Calculated properties

compound; space group; system; functional; remark; atomic volume [Å^3/atom]; lab value
RuBi4Br2; I4/m; +3% biaxial strain in the (110) plane; PET-OMat-S+D3(BJ) (machine-learned potential); doubtful: the cells may differ in a second way, such as a distortion that only some of them made, so their differences needn't come from the stated change; 30.8; -
BSb; P42/mnm; -; DFT (PBEsol); -; 18.7; -
Ga₅N₃P₂; R3m; ε_biax = +3% in the (0001) plane; DFT (PBEsol); -; 15.2; -
Cs₂PoI₆; Fm3̄m; ε_biax = +3% in the (110) plane; PET-MAD-S 1.6 (machine-learned potential); -; 49.5; unstrained Cs2PoI6 (Fm-3m): volume = 45.52 Å³/atom (diffraction)